DFT results

When Sr4Fe3O10 (I4/mmm) is calculated with DFT (r2SCAN) (remark: the magnetic order is undecided), the net moment is 0.69 μB/atom.
When NbMoIr2 (Pmm2) is calculated with DFT (r2SCAN), the net moment is 0.00 μB/atom.
We ran DFT (r2SCAN) on Be2NbN3 (C2/c) and found that its net moment is 0.00 μB/atom.
We ran r²SCAN+U on iron oxyfluoride (P1) and found that its net moment is 0.00 μB/atom.
We ran r²SCAN+rVV10 on CoFe2S6 (Pnnm) and found that its net moment is 0.11 μB/atom.
When Ba2V3O9 (P21) is calculated with r²SCAN+rVV10, the net moment is 0.00 μB/atom.
When Rh5B (Cmcm) is calculated with DFT (r2SCAN), the net moment is 0.08 μB/atom.
We ran r²SCAN+rVV10 on Mg8O7(OH)2 (P-1) and found that its net moment is 0.00 μB/atom.
When Ti2VSi (Fm-3m) is calculated with DFT (PBE), the net moment is 0.00 μB/atom.
When Sr3SeCl4 (R-3m) is calculated with DFT (PBE), the net moment is 0.00 μB/atom.
When Fe2AsP (P21/m) is calculated with DFT (r2SCAN), the net moment is 0.00 μB/atom.
We ran DFT (r2SCAN) on RbNa2Cd3As3 (P63/mcm) and found that its net moment is 0.00 μB/atom.
When NaCuO (P63/mmc) is calculated with DFT (r2SCAN), the net moment is 0.00 μB/atom.
When Cs3Li2Hf2Cl13 (C2) is calculated with r²SCAN+rVV10, the net moment is 0.00 μB/atom.
When Nb4Co5Sb5 (I-4) is calculated with DFT (r2SCAN), the net moment is 0.00 μB/atom.
When Pa2AsSe (R-3m) is calculated with DFT (r2SCAN), the net moment is 0.00 μB/atom.
When NiTiO3 (P1) is calculated with r²SCAN+U, the net moment is 0.00 μB/atom. In the lab, NiTiO3 (R-3) shows a saturation moment per atom of 0.446 μB (in a saturating field, 1.5 K, pulsed-field magnetisation).
We ran DFT (r2SCAN) on Cu4Rh5O10 (C2/m) and found that its net moment is 0.05 μB/atom.
We ran DFT (r2SCAN) on CeAl3C3 (P63/mmc) and found that its net moment is 0.10 μB/atom.
When KAcSn2O6 (I-42m) is calculated with r²SCAN+rVV10, the net moment is 0.00 μB/atom.
We ran r²SCAN+rVV10 on PdTeBrCl (P-1) and found that its net moment is 0.00 μB/atom.
When lithium hexafluorogermanate (P321) is calculated with DFT (r2SCAN), the net moment is 0.00 μB/atom.
When PdZnAs (P-62m) is calculated with DFT (r2SCAN), the net moment is 0.00 μB/atom.
We ran r²SCAN+D4 on HgP2 (P-3m1) and found that its net moment is 0.00 μB/atom.
When Cd2AsCl2 (P21/c) is calculated with r²SCAN+rVV10, the net moment is 0.00 μB/atom.
We ran DFT (r2SCAN) on V6P2N (P-62m) and found that its net moment is 0.00 μB/atom.
When Mg5Ni3Zn2 (Cmcm) is calculated with DFT (r2SCAN), the net moment is 0.00 μB/atom.
When CdUF6 (P21/m) is calculated with DFT (r2SCAN), the net moment is 0.00 μB/atom.
We ran PBE0 on lithium metaborate (R-3m) and found that its net moment is 0.00 μB/atom.
We ran DFT (r2SCAN) on RbTlH2 (Cmcm) and found that its net moment is 0.00 μB/atom.
When NaCu3S2 (C2/m) is calculated with hybrid DFT (HSE06), the net moment is 0.00 μB/atom.
We ran r²SCAN+rVV10 on Pb2OF2 (P42/mcm) and found that its net moment is 0.00 μB/atom.